Computed values

At the vdW-DF-C09 level, O9 Pb3 Ti2 Zr1 in #25 (+1% biaxial strain in the (010) plane) shows an atomic volume of 13.4 Å^3/atom.
At the PET-OMat-S (machine-learned potential) level, Cu1 In1 O6 V2 in #123 shows an atomic volume of 11.3 Å^3/atom.
According to DFT-PBEsol, Hg1 Mo1 Os1 Zn1 in #99 (at 8 GPa) has an atomic volume of 14.9 Å^3/atom.
At the DFT-PBE level, As2 Er1 Mn2 in #63 shows an atomic volume of 20.4 Å^3/atom.
According to MACE-MPA-0 (machine-learned potential), C1 Ge1 Si4 in #156 (+2% biaxial strain in the (0001) plane) has an atomic volume of 17.9 Å^3/atom.
At the DFT-PBEsol level, beta-NiMn (-4.5% uniaxial strain along [111]) shows an atomic volume of 11.6 Å^3/atom. In the lab, unstrained NiMn (Pm-3m) shows a volume of 13.23 Å³/atom (diffraction).
At the PW91 level, tetragonal zirconia shows an atomic volume of 11.5 Å^3/atom. Experiment gives ZrO2 (P42/nmc) a volume of 11.13 Å³/atom (diffraction).
According to CHGNet 0.3.0 (machine-learned potential), Ge3 N8 Si3 in #6 (+0.5% biaxial strain in the (001) plane) has an atomic volume of 11.8 Å^3/atom.
According to DFT-PBEsol, Ge1 Si1 in #160 has an atomic volume of 21.3 Å^3/atom.
According to MACE-MPA-0 (machine-learned potential), SrPbO3 in I4/mcm has an atomic volume of 15.3 Å^3/atom. As measured, SrPbO3 (Pnma) has a volume of 14.54 Å³/atom (diffraction).
At the r2SCAN+D3(BJ) level, As1 Ga5 N1 P3 in #44 shows an atomic volume of 18.4 Å^3/atom.
At the PET-OMat-S (machine-learned potential) level, Ge2 Sn1 Te3 in #123 (at 6 GPa) shows an atomic volume of 26.0 Å^3/atom.
According to PBE+D3(BJ), CuInO2 (copper indium oxide) in #99 (at 12 GPa) has an atomic volume of 11.2 Å^3/atom. When CuInO2 (R-3m) at ambient pressure is measured, the volume is 13.60 Å³/atom (diffraction).
According to AM05, Au1 Zn1 in #194 has an atomic volume of 18.0 Å^3/atom. Measurements on Au1 Zn1 (Pm-3m) find a volume of 15.48 Å³/atom (diffraction).
According to DFT-r2SCAN, InBAs2 in P-4m2 (+3% biaxial strain in the (001) plane) has an atomic volume of 21.1 Å^3/atom.
At the PET-MAD-S 1.6 (machine-learned potential) level, NaPb in P4/mmm shows an atomic volume of 27.7 Å^3/atom. Experiment gives NaPb (I41/acd) a volume of 31.04 Å³/atom (diffraction).
According to PET-OMat-S (machine-learned potential), wurtzite beryllium sulfide (at 20 GPa) has an atomic volume of 12.4 Å^3/atom.
According to DFT (LDA), InCl3 (indium(III) chloride) in #164 (at 12 GPa) has an atomic volume of 20.1 Å^3/atom.
According to PET-MAD-S 1.6 (machine-learned potential), Si2 Ta1 Ti1 in #25 has an atomic volume of 15.2 Å^3/atom.
According to vdW-DF-C09, Hg1 Li1 Mg2 in #225 has an atomic volume of 18.4 Å^3/atom.
At the DFT-PBEsol level, Ga1 La1 Pt1 Zn1 in #160 shows an atomic volume of 20.9 Å^3/atom.
According to SevenNet-0+D3(BJ) (machine-learned potential), YInN2 in P21/m (+3% biaxial strain in the (010) plane) has an atomic volume of 14.2 Å^3/atom.
At the PET-OMAD-S (machine-learned potential) level, Ag1 Si2 Zr1 in #129 shows an atomic volume of 16.5 Å^3/atom.
According to PET-OMat-S (machine-learned potential), InGaSb2 in P3m1 has an atomic volume of 33.4 Å^3/atom.